Computed values

At the DFT-PBEsol level, PbCsCl₂Br perovskite (P4/mmm) (uniaxially strained by -3% along [100]) shows an electron band mass of 0.19 m_e. At the WC level, CsCl-type GaCo (uniaxially strained by -2.4% along [110]) shows a calculated E_g of 0.00 eV. According to MACE-MPA-0 (machine-learned potential), ordered NbAs₀.₅P₀.₅ (Cc) has an isotropic shear modulus μ (Hill approximation) of 102.3 GPa, a VRH Young's modulus of 261.5 GPa, a Poisson's ratio (Hill) of 0.279, a longitudinal wave velocity of the polycrystalline aggregate of 6.729 km s⁻¹, a shear sound speed (polycrystalline) of 3.728 km s⁻¹ and a θ_D from elastic constants of 486.1 K. According to HSE06@PBE, In₆P₅As (C222) (+1.2% (001) biaxial strain) has a calculated E_g of 0.90 eV. At the DFT-PBEsol level, GaInAsSb (P3m1) shows an E_f of -0.15 eV/atom. At the DFT-PBE level, MgO shows a static dielectric constant κ of 11.1. Measurements on it find a static permittivity of 9.65. At the DFT-PBEsol level, VTiTa₂C₄ (Pmmm) ((010) biaxial strain, ε_∥ = +1.6%, ε_⊥ = 0) shows a ⟨d_NN⟩ of 2.172 Å, a minimum distance from C to its nearest neighbors of 2.172 Å and a d_max from C to its first coordination shell of 2.227 Å. At the PBE+D3(BJ) level, a 2D form of CuSnO₂ (+2.4% in-plane uniaxial strain perpendicular to the shortest lattice vector) shows a uniaxial stress (tension positive) of 1.180 N/m. According to DFT-PBEsol, NbZr (P2₁/m) has a mean density of states in a window of roughly ±0.2 eV centred on E_F of 1.459 states/eV per atom and a mean Fermi speed of 3.174 10⁵ m/s. According to DFT-PBEsol, FeSrNS₂ (P4/mmm) has a magnetization M of 0.30 μB per atom. According to WC, hcp Co (P6₃/mmc) ((0001) biaxial strain, ε_∥ = +1.6%, ε_⊥ = 0) has a magnetization M of 1.62 μB per atom. In experiments on unstrained Co (P63/mmc), the saturation moment per atom is 1.715 μB (extrapolated to 0 K). At the DFT-r2SCAN level, NbO₂ (I4₁/amd) (uniaxially strained by -0.5% along [110]) shows a mean density of states in a window of roughly ±0.2 eV centred on E_F of 0.237 states/eV per atom, a ΔE vs. the undeformed cell of 0.257 meV atom⁻¹ and a σ (uniaxial, tension positive) of -1.233 GPa. At the DFT-PBE level, NiAs-type MnSb (P63/mmc) (spins ferromagnetic) shows an E_f of -0.02 eV/atom. Measurements on MnSb (hexagonal, P63/mmc) find a formation enthalpy of -27.2 kJ/mol (298 K). According to DFT-PBEsol, a 2D form of CrTe₂ has a mean density of states in a window of roughly ±0.4 eV centred on E_F of 0.435 states/eV per atom and a max. atomic spin moment m_s of 2.539 μ_B. According to GFN1-xTB (tight binding), Bi₃SbSeTe₅ (Cm) ((100) biaxial strain, ε_∥ = +2%, ε_⊥ = 0) has a ΔE vs. the undeformed cell of 6.847 meV atom⁻¹ and a mean biaxial stress (tension positive) of 1.757 GPa. According to MACE-MPA-0 (machine-learned potential), zincblende AlP has a Vickers hardness (empirical model) of 6.701 GPa, a longitudinal wave velocity of the polycrystalline aggregate of 8.164 km s⁻¹, a shear sound speed (polycrystalline) of 4.367 km s⁻¹ and a θ_D from elastic constants of 529.1 K. When it is measured, the Knoop hardness is 500 kgf/mm² (zincblende) and the Debye temperature is 687 K (300 K). At the DFT-PBEsol level, Ta₂Bi₂SrO₉ (I4/mmm) shows a mean atomic volume of 13.4 A^3/atom. In the lab, Ta2Bi2SrO9 (I4/mmm) shows a volume of 13.85 Å³/atom (diffraction). According to DFT-r2SCAN, MgGeO₃ (R32) (-1.6% (112̄0) biaxial strain) has a ΔE vs. the undeformed cell of 6.666 meV atom⁻¹ and a mean biaxial stress (tension positive) of -6.677 GPa. At the r2SCAN+rVV10 level, Ta₄GeC₃ (P4̄3m) shows a Poisson's ratio (Hill) of 0.441. According to MACE-MPA-0 (machine-learned potential), Ir₄MgO₈ (R3m) has a mean atomic volume of 12.7 A^3/atom. According to PET-OMat-S (machine-learned potential), ordered W₀.₅Mo₀.₅N (P3m1) (+1.5% (0001) biaxial strain) has a ΔE vs. the undeformed cell of 7.326 meV atom⁻¹ and a mean biaxial stress (tension positive) of 7.610 GPa. According to MEAM (force field), L10 FeNi (remark: without LO-TO splitting) has an ω_max(Γ) of 263 cm^-1. According to DFT-r2SCAN, GaB₃PSb₂As (Pm) has a mean density of states in a window of roughly ±0.2 eV centred on E_F of 0.092 states/eV per atom. At the AM05 level, a sheet of AsSbSTe2 (-1.5% biaxial strain in its plane) shows an electron band mass of 0.10 m_e.